Calculated properties

Sn<sub>5</sub>Si<sub>3</sub> (P3m1) by GFN1-xTB (tight binding) => cell volume per atom 29.2 Å3/atom
GdMoC<sub>2</sub> (Pnma) by PBE+U => cell volume per atom 13.4 Å3/atom
Ge<sub>3</sub>C (Cm) by PBE => cell volume per atom 17.6 Å3/atom
In<sub>2</sub>NP (P3m1), (10-10) in-plane biaxial strain of -0.8% by LDA => cell volume per atom 19.6 Å3/atom
ZrTiO<sub>4</sub> (P-4m2), P = 6 GPa by rigid-ion Morse (force field) => cell volume per atom 10.7 Å3/atom
Bi<sub>4</sub>TeSe (P-3m1) by r2SCAN+D3(BJ) => cell volume per atom 32.5 Å3/atom
Zn<sub>2</sub>InSc<sub>3</sub>O<sub>8</sub> (R-3m) by LDA => cell volume per atom 11.7 Å3/atom
HfZr<sub>2</sub>O<sub>6</sub> (I4/mmm) by PBEsol => cell volume per atom 10.7 Å3/atom
CaC<sub>2</sub> (R-3m) by PET-MAD-S 1.6 (machine-learned potential) => cell volume per atom 17.2 Å3/atom; vs expt.: CaC2 (P-1): volume = 16.32 Å³/atom (diffraction)
PdPtCo2O4 (C2/m), +1.5% biaxial strain in the (100) plane by PBEsol => cell volume per atom 10.3 Å3/atom
BaMoP<sub>2</sub>O<sub>8</sub> (C2/m), -1% axial strain in the [001] direction by MACE-MPA-0 (machine-learned potential) => cell volume per atom 14.9 Å3/atom; vs expt.: unstrained BaMoP2O8 (C2/m): volume = 14.06 Å³/atom (diffraction)
Sr2RuFeO6 (Fm-3m) by PBEsol (remark: doubtful) => cell volume per atom 11.6 Å3/atom
K2TaSbO6 (P4/mmm) by PBE => cell volume per atom 13.0 Å3/atom
MnFeCoNi (P2/m), (001) in-plane biaxial strain of -1.5% by MEAM (force field) => cell volume per atom 11.3 Å3/atom
Ba<sub>2</sub>NiWO<sub>6</sub> (Fm-3m) by PBEsol => cell volume per atom 13.0 Å3/atom; vs expt.: volume = 13.12 Å³/atom (diffraction)
CN2Nb2W (P3m1, #156) by PBEsol => cell volume per atom 10.6 Å3/atom
W2MoN3 (P-6m2) by AM05 => cell volume per atom 9.9 Å3/atom
3C-Ag by PBEsol => cell volume per atom 16.6 Å3/atom; vs expt.: volume = 17.05 Å³/atom (293 K, diffraction)
Sn<sub>2</sub>CSi<sub>5</sub> (Cmm2), P = 1 GPa by PBEsol => cell volume per atom 20.0 Å3/atom
HfAl (P-6m2) by PET-OMat-S (machine-learned potential) => cell volume per atom 19.6 Å3/atom
Zn<sub>2</sub>AgBiO<sub>4</sub> (Pmc2<sub>1</sub>) by MACE-MPA-0 (machine-learned potential) => cell volume per atom 14.2 Å3/atom
Co<sub>2</sub>Pd<sub>2</sub>SiGe (P3m1) by PBEsol => cell volume per atom 12.7 Å3/atom
SrZrPt4 (F-43m), +1.5% biaxial strain in the (110) plane by PET-MAD-S 1.6 (machine-learned potential) => cell volume per atom 18.8 Å3/atom
NbMoGe<sub>2</sub>Si<sub>2</sub> (F222) by CHGNet 0.3.0 (machine-learned potential) => cell volume per atom 15.1 Å3/atom